Simulation summary

* Ba3Sr5Ti8O24 (barium strontium titanium oxide) [P4/mmm, tetragonal], neutral Ti on the Sr site (TiSr) (site 2 of 4), 40-atom cell: B3LYP (remark: doubtful: the cell's symmetry or starting geometry may have kept it from a lower structure) calculated largest energy gap near the Fermi level 1.940 eV, calculated occupied-unoccupied gap 1.453 eV
* Sc2GaAl2N5 (scandium gallium aluminum nitride) [Imm2, orthorhombic]: HISS calculated largest energy gap near the Fermi level 4.198 eV, calculated occupied-unoccupied gap 4.198 eV
* Ge2Si [P1, triclinic], P substituting for Ge (PGe) (site 2 of 8), 1 in 16: HSE06 calculated largest energy gap near the Fermi level 0.469 eV, calculated occupied-unoccupied gap 0.000 eV
* TlCuHfS3 (thallium copper hafnium sulfide) [Cmcm, orthorhombic], Ta substituting for Hf (TaHf), 1 in 6: HSE06 calculated largest energy gap near the Fermi level 1.158 eV, calculated occupied-unoccupied gap 0.000 eV
* Ga8P6AsSb [Amm2, orthorhombic], neutral missing P atom (VP) (site 3 of 3), 32-atom cell: HSE06 calculated largest energy gap near the Fermi level 0.591 eV, calculated occupied-unoccupied gap 0.000 eV
* CuGaBr4 (copper gallium bromide) [I-4, tetragonal], neutral Ga on the Cu site (GaCu), 30-atom cell: HSE06 calculated largest energy gap near the Fermi level 3.519 eV, calculated occupied-unoccupied gap 3.519 eV
* high-pressure clinoenstatite (magnesium metasilicate) [C2/c, monoclinic]: HSE06 calculated largest energy gap near the Fermi level 6.659 eV, calculated occupied-unoccupied gap 6.659 eV [measured: MgSiO3 (enstatite, Pbca): band gap = 8.8 eV (300 K, normal-incidence specular reflectance)]
* CaAl2O4 (monocalcium aluminate) [P21/m, monoclinic]: GW (G0W0@HSE06) calculated largest energy gap near the Fermi level 8.060 eV, calculated occupied-unoccupied gap 8.060 eV
* AlSnO3 (aluminum tin oxide) [P-31m, trigonal]: r²SCAN+D3(BJ) calculated largest energy gap near the Fermi level 2.724 eV, calculated occupied-unoccupied gap 2.724 eV
* Hg2Zn5Te7 (mercury zinc telluride) [I-4m2, tetragonal], neutral Te on the Zn site (TeZn) (site 2 of 3), 28-atom cell: HSE06 calculated largest energy gap near the Fermi level 0.891 eV, calculated occupied-unoccupied gap 0.891 eV
* FeGe5N6O3 [P1, triclinic], far pair: HSE06 calculated largest energy gap near the Fermi level 1.712 eV, calculated occupied-unoccupied gap 0.872 eV, total magnetic moment per cell 8 μB, largest local magnetic moment (spin contribution) 3.713 μB, pair association energy (negative favors association) -0.044 eV
* Mg2CdZn3S6 (magnesium cadmium zinc sulfide) [Cm, monoclinic], neutral missing S atom (VS) (next to 1 Cd, 1 Mg and 2 Zn), 48-atom cell: HSE06 calculated largest energy gap near the Fermi level 3.058 eV, calculated occupied-unoccupied gap 3.058 eV
* In4GaAl2N7 [Cm], Sn substituting for In (site 1 of 4), 1 in 8: HSE06 calculated largest energy gap near the Fermi level 1.268 eV, calculated occupied-unoccupied gap 0.000 eV
* Cs2NaLiTe2 (cesium sodium lithium telluride) [P-4m2, tetragonal], I substituting for Te (ITe), 1 in 8: HSE06 calculated largest energy gap near the Fermi level 2.771 eV, calculated occupied-unoccupied gap 0.000 eV
* fergusonite yttrium niobate [C2/c, monoclinic]: LDA calculated largest energy gap near the Fermi level 3.647 eV, calculated occupied-unoccupied gap 3.647 eV [measured: band gap = 4.1 eV]
* Sc3PdAg3O8 (scandium palladium silver oxide) [C2/m, monoclinic]: LDA calculated largest energy gap near the Fermi level 0.941 eV, calculated occupied-unoccupied gap 0.941 eV
* M'-type yttrium tantalate, Ca substituting for Ta (CaTa), 1 in 4: r2SCAN calculated largest energy gap near the Fermi level 3.426 eV, calculated occupied-unoccupied gap 0.000 eV [measured: YTaO4 (P2/c): optical gap = 5.1 eV (at an unstated temperature, from absorption and luminescence, on a powder)]
* MgCdS2 [Pmc21], neutral Cd-on-Mg antisite, 32-atom cell: r2SCAN calculated largest energy gap near the Fermi level 2.618 eV, calculated occupied-unoccupied gap 2.618 eV
* AsP, Pb substituting for As (PbAs) in a sheet, 1 in 16: r2SCAN (remark: doubtful: a missing or small moment may come from starting with too little spin, or none) calculated largest energy gap near the Fermi level 1.563 eV, calculated occupied-unoccupied gap 0.000 eV
* CsCuCdSe2 (cesium copper cadmium selenide) [C2/m, monoclinic]: AM05 calculated largest energy gap near the Fermi level 1.694 eV, calculated occupied-unoccupied gap 1.694 eV
* ordered CdSe0.2Te0.8 [I-4m2, tetragonal], As substituting for Te (AsTe) (site 2 of 2), 1 in 12: SOGGA calculated largest energy gap near the Fermi level 0.432 eV, calculated occupied-unoccupied gap 0.000 eV [measured: undoped CdSe0.2Te0.8 (alloy, F-43m): band gap = 1.43 eV (photoluminescence)]
* SrBi2O6 (strontium bismuth oxide) [P-31m, trigonal]: TASK calculated largest energy gap near the Fermi level 2.447 eV, calculated occupied-unoccupied gap 2.447 eV [measured: optical gap = 1.93 eV (diffuse reflectance)]
* Sc3GaO6 (scandium gallium oxide) [R-3, rhombohedral], Hf substituting for Sc (HfSc), 1 in 12: HSE06 calculated largest energy gap near the Fermi level 6.188 eV, calculated occupied-unoccupied gap 0.000 eV
* Sc2Bi3SbTe9 [P1, triclinic], neutral missing Te atom (VTe) (site 4 of 9), 30-atom cell: HSE06+D3(BJ) calculated largest energy gap near the Fermi level 0.728 eV, calculated occupied-unoccupied gap 0.728 eV
* Ga6PAs5 [P31m, trigonal], Sn substituting for As (SnAs) (site 2 of 2), 1 in 15: optB88-vdW calculated largest energy gap near the Fermi level 0.282 eV, calculated occupied-unoccupied gap 0.000 eV
* Cu2HfSSe2 [P-1]: HSE06 calculated largest energy gap near the Fermi level 1.435 eV, calculated occupied-unoccupied gap 1.435 eV
* Al2B5N7 [Cm, monoclinic], neutral missing B atom (VB) (site 2 of 3), 42-atom cell: GW (G0W0@r²SCAN) calculated largest energy gap near the Fermi level 1.778 eV, calculated occupied-unoccupied gap 1.707 eV
* Rb2PdP2 [Cmcm], neutral P interstitial, 30-atom cell: HSE06 calculated largest energy gap near the Fermi level 1.041 eV, calculated occupied-unoccupied gap 1.041 eV, total magnetic moment per cell 1 μB, largest local magnetic moment (spin contribution) 0.233 μB
* InGa7PSb7 [Cm, monoclinic]: HSE06 calculated largest energy gap near the Fermi level 0.746 eV, calculated occupied-unoccupied gap 0.746 eV
* AgC4N3 (silver tricyanomethanide) [Ima2, orthorhombic], As substituting for C (AsC) (site 3 of 3), 1 in 32: DD-RSH-CAM (remark: doubtful) calculated largest energy gap near the Fermi level 2.891 eV
* KPO2H2 [C2/c, monoclinic], Si substituting for P (SiP), 1 in 4: LDA calculated largest energy gap near the Fermi level 4.474 eV, calculated occupied-unoccupied gap 0.348 eV
* pyrite-type GeN2, P substituting for N (PN), 1 in 16: evGW0@r²SCAN calculated largest energy gap near the Fermi level 2.876 eV, calculated occupied-unoccupied gap 2.876 eV